| Compound | Space group | System | Method | Remark | Result | lab value |
|---|---|---|---|---|---|---|
| Ni₂Na₄O₅ | Fddd, No. 70 | - | r2SCAN meta-GGA | - | magnetic moment per atom 0.00 μ_B/atom | - |
| ordered Ba₀.₅Sr₀.₅ZrO₃ | P4/mmm, No. 123 | - | DFT (PBE) | - | calculated density 5.621 g/cm³; average nearest-neighbor distance 2.267 angstrom; lattice parameter a 4.205 angstrom; unit-cell parameter c 8.410 angstrom; minimum Zr–neighbor distance d_min 2.073 angstrom | - |
| ZnSe | P4/nmm, No. 129 | - | r2SCAN+D3(BJ) | - | volume 22.2 Å³/atom | ZnSe (F-43m): volume 22.55 Å³/atom (diffraction) |
| SiGeO4 | P1 | at 4 GPa | SevenNet-l3i5 (machine-learned potential) | doubtful: it relaxed to a cell whose proportions differ from the given one's by over 8% | volume 15.0 Å³/atom | - |
| ordered Al₀.₅Ga₀.₅N | Pmc2₁, No. 26 | - | PET-OMAD-S+D3(BJ) (machine-learned potential) | - | enthalpy of formation -1.12 eV atom⁻¹ | - |
| HgAg₅SbO₆ | P3̄1c, No. 163 | (112̄0) in-plane biaxial strain of -2.4% | DFT (PBE) | - | relative change in the (112̄0) interplanar spacing 3.293 % | - |
| NdMg | P4/mmm, No. 123 | (001) in-plane biaxial strain of -2% | DFT (PBEsol) | - | magnetic moment per atom 0.00 μ_B/atom | - |
| ordered GeS₀.₂₅Se₀.₇₅ | Pm, No. 6 | uniaxial strain ε = +1% along [100] | rev-vdW-DF2 | - | strain energy E_s 0.139 meV per atom; uniaxial stress (+ tensile, − compressive) 0.201 GPa | - |